DFT results

At the HSE06+D3(BJ) level, Hf3S4Te2 [P3m1] (remark: without LO-TO splitting) shows a highest phonon wavenumber at q = 0 (without LO–TO splitting) of 330 cm⁻¹. At the HSE06 level, GaCuPdIr [F4̄3m] shows a calculated band gap of 0.00 eV. At the LDA level, Fe6MnPdB4 [Amm2] (remark: doubtful: it includes the strain energy of another functional's geometry) shows an E_mix (ref. Fe₃MnB₂ and Fe₃PdB₂, both Fmm2) of -2.097 meV atom⁻¹. According to r²SCAN+SOC, CaZnGa2Al [F222] has a DOS within ~0.4 eV of EF of 0.199 states/eV per atom. According to r²SCAN+rVV10, CaSr₄Te₅ [I4/mmm] has a volume per atom of 36.1 Å^3/atom. According to HSE06, Hf3Ru2Ir [P4/mmm] has a DOS within ~0.2 eV of EF of 0.318 states/eV per atom. According to DSH, SnCaC₄N₄S₄ [C2] (in the CaPbC₄N₄S₄ lattice) has a calculated lowest direct bandgap of 4.624 eV. At the HSE06 level, Nb₂SiP [P4mm] shows a calculated band gap of 0.00 eV. According to r²SCAN+D3(BJ), CdAsSe3 [R-3] (on the lattice of CdPSe3) (remark: without LO-TO splitting) has a highest phonon wavenumber at q = 0 (without LO–TO splitting) of 305 cm⁻¹. At the vdW-DF level, Ag3TiRh4 [P4/mmm] shows a DOS within ~0.2 eV of EF of 1.299 states/eV per atom. According to r²SCAN+D3(BJ), copper aluminium ditelluride [Pm] (0.5 GPa) has a calculated lowest direct bandgap of 1.092 eV. Experimentally, CuAlTe2 (I-42d) at ambient pressure has a band gap of 2.18 eV (single crystal, 80 K, absorption edge from transmission and reflection). At the r²SCAN level, V₂W [Fd3̄m] shows a DOS within ~0.2 eV of EF of 0.505 states/eV per atom.